PbCuY₃S₇ (P6₃, no. 173) was studied in r²SCAN, where its electron effective mass equals 0.52 electron masses.
LiScSTe (P3m1) (on the lattice of LiLuSTe) was studied in HISS, where its lowest optical phonon at the zone centre (negative if imaginary) equals 113.3 cm⁻¹.
Within r²SCAN, MgCN₂ (R3̄m, no. 166) (+3% strain applied along the [0001] axis) is found to have a volume of 11.0 Å³ per atom.
Within r²SCAN, WO₃ (Pm3̄m, no. 221) ((111) in-plane biaxial strain of +3.6%) is found to have a lowest optical phonon at the zone centre (negative if imaginary) of -380.6 cm⁻¹.
AuAgNi₈ (P2/m, no. 10) was studied in SevenNet-l3i5 (machine-learned potential), where its volume equals 12.5 Å³ per atom.
Sc₃GeSe₂ (Immm, no. 71) (-3% strain applied along the [100] axis) was studied in MACE-MPA-0 (machine-learned potential) (remark: without LO-TO splitting), where its highest zone-center phonon equals 230 cm⁻¹.
Measurements on AgBaP (P63/mmc) find a volume of 25.76 Å³/atom (diffraction). Within SCAN, AgBaP (P6̄m2, no. 187) is found to have a volume of 26.0 Å³ per atom.
Within optPBE-vdW, Ni₂Pt₂GeSi (P4mm, no. 99) is found to have a volume of 13.7 Å³ per atom.
SrZn2PtGe (I4mm) (on the lattice of SrMg2PtGe) was studied in r²SCAN, where its phonon-limited resistivity at 300 K equals 30.5 μΩ cm.
Within GGA-PBEsol, InAlZr₂ (Pmmm, no. 47) is found to have a Poisson's ratio (Hill average) of 0.289, a longitudinal speed of sound in a polycrystal of 5.149 km/s, a transverse speed of sound in a polycrystal of 2.805 km/s and an elastic Debye temperature of 342.9 K.
Within GGA-PBEsol, VW₃C₂Si₂ (P3m1, no. 156) (lattice fixed to that of W₃TiC₂Si₂) is found to have a resistivity from phonons at 300 K (in the basal plane) of 69.81 μΩ cm, a resistivity from phonons at 300 K (along c) of 89.88 μΩ cm, an electron-phonon coupling constant λ of 1.707 and an electrons' mean free path at 300 K of 1.596 nm.
Within GGA-PBEsol, NbVB2 (Amm2) is found to have a phonon-limited resistivity at 300 K of 10.8 μΩ cm.
Within HSE06, Zn₂AgTi (Fm3̄m, no. 225) is found to have a lowest optical phonon at the zone centre (negative if imaginary) of 144.4 cm⁻¹.
Within r2SCAN+rVV10, InZn₅Te (P4/mmm, no. 123) is found to have a density of states within about 0.2 eV of the Fermi level of 0.293 states/eV per atom.
Zn₄S₃Te (Pmm2, no. 25) was studied in rVV10, where its formation energy equals -0.54 eV per atom.
Within r²SCAN, Pb5Si3 (Cm) is found to have a mean distance from the Pb site to its 4 nearest neighbours of 2.811 Å.